CaZnIn (P63/mmc) was studied in r2SCAN, where its volume equals 24 Å³/atom. Within r²SCAN, harmonic, rock salt LaTe is found to have a lowest optical phonon at Γ (negative if imaginary) by r2SCAN of 148 cm⁻¹, a highest phonon at Γ without the LO shift by r2SCAN of 148 cm⁻¹, a lowest phonon among the waves that double the cell (negative if imaginary) by r2SCAN of 47 cm⁻¹, a most imaginary phonon (negative, or 0 if there is none) by r2SCAN of 0 cm⁻¹, a top of the phonon spectrum by r2SCAN of 148 cm⁻¹ and a mean phonon frequency by r2SCAN of 98 cm⁻¹. Er2O2Se (P-3m1, no. 164) was studied in HSE06 (remark: 4f levels left out), where its theoretical least direct gap equals 3.23 eV. Measurements on Cu3VS4 (P-43m) find a density of 4 g/cm³ (sulvanite). Within r²SCAN+rVV10, sulvanite Cu3VS4 is found to have a density of 4.04 g/cm³, an energy above competing phases of -98 meV/atom and a cohesive energy of 4.40 eV/atom. Ti2CN (R-3m) was studied in r2SCAN, where its formation energy equals -1.5 eV/atom. Within r²SCAN+rVV10, RbNbO3 (P4bm, no. 100) is found to have a formation energy of -2.8 eV/atom. As measured, Th3Ge2 (P4/mbm) has a volume of 26.51 Å³/atom (diffraction). Th3Ge2 (P4/mbm, no. 127) was studied in PBE, where its volume equals 27 Å³/atom. Within HSEsol, Al4AsP3 (I-42m, no. 121) is found to have a theoretical band gap of 2.0 eV. Ta5MoAu2 (P-4m2, no. 115) was studied in r²SCAN+rVV10, where its volume equals 17 Å³/atom. (POCl3)(Cl2) (P1, no. 1) was studied in r²SCAN+D4, where its formation energy equals -0.9 eV/atom. Within r²SCAN+rVV10, KC4Bi2 (P21/m) is found to have a volume of 22 Å³/atom. CsNi2Se3 (R-3m) was studied in r²SCAN+rVV10, where its volume equals 25 Å³/atom. When PbTaS3 (orthorhombic) is measured, the density is 7.51 g/cm³ (X-ray density from lattice parameters). Within r²SCAN+rVV10, PbTaS3 (Pma2, no. 28) is found to have a density of 7.13 g/cm³, an energy above competing phases of 35 meV/atom, a cohesive energy of 5.09 eV/atom and a states at Fermi level of 0.50 per eV per atom. Experimentally, KN3 (I4/mcm) has a highest zone-centre phonon of 2002 cm⁻¹ (infrared). KN3 (C2/m, no. 12) was studied in r2SCAN (remark: without LO-TO splitting), where its highest zone-center phonon frequency equals 2148 cm-1. Na4TaO4Cl (C2/c, no. 15) was studied in PBE, where its theoretical band gap equals 3.9 eV. Experiment gives CaSO4 (Cmcm) a cohesive energy of 2887.8 kJ/mol (298.15 K, enthalpy of atomisation at 298 K). Experiment gives CaSO4 (anhydrite, Cmcm) a density of 3 g/cm³ (from specific gravity). Within r2SCAN, monazite-type CaSO4 (P2_1/c, no. 14) is found to have a density of 3.17 g/cm³, an energy above competing phases of 14 meV/atom and a cohesive energy of 5.11 eV/atom. Within HSE06, LuZn3GaO6 (R3m) is found to have a theoretical band gap of 3.3 eV. Within r2SCAN, Mn(SO4)F (C2/c, no. 15) is found to have a theoretical band gap of 0.6 eV. NaBeF3 (Pm-3m) was studied in r2SCAN, where its shear modulus equals 61.3 GPa and its Young's modulus equals 156 GPa. Within r2SCAN, TlIrF6 (R-3m, no. 166) is found to have a theoretical band gap of 0.2 eV. In experiments on CrO2H (Pnnm), the density is 4.574 g/cm³ (guyanaite, calculated from X-ray cell). Within r2SCAN, β-CrO2H (Pnnm, no. 58) is found to have a density of 4.62 g/cm³, an energy above competing phases of 11 meV/atom and a cohesive energy of 4.80 eV/atom. Li4ZnIrO6 (C2, no. 5) was studied in HSE06, where its largest atomic moment equals 1.26 μB, its magnetisation equals 0.00 T and its lead of parallel spins over the best other order equals -22 meV per magnetic atom. Lu3O2NSe (R3m, no. 160) was studied in r2SCAN, where its density equals 9.93 g/cm³, its energy above competing phases equals 82 meV/atom and its cohesive energy equals 6.57 eV/atom. Within r²SCAN+rVV10, Mg2ZrCd (R-3, no. 148) is found to have a formation energy of 0.0 eV/atom. MgNbVB6 (P-6m2, no. 187) was studied in r2SCAN, where its shear modulus equals 228 GPa and its Young's modulus equals 522 GPa. Within PBE, LiMg(HF2)3 (R-3m) is found to have a volume of 12 Å³/atom. Within r²SCAN+rVV10, Ba3SbBr3 (Pm-3m, no. 221) is found to have a formation energy of -2.1 eV/atom. Within HSE06, Zn2NBr (I-42d, no. 122) is found to have a formation energy of -0.4 eV/atom. Within r2SCAN, MgRu2Sb (Fm-3m) is found to have a density of 9.47 g/cm³, an energy above competing phases of 39 meV/atom, a cohesive energy of 4.45 eV/atom and a states at Fermi level of 0.35 per eV per atom. MgCoMnF6 (Cmm2, no. 35) was studied in r²SCAN+U, where its theoretical least direct gap equals 3.44 eV. Within r²SCAN+U, CaNiPt3O8 (R-3m, no. 166) is found to have a net magnetic moment of 0.0 μB/atom. LiRhSe2 (R3m, no. 160) was studied in r2SCAN, where its theoretical least direct gap equals 1.22 eV.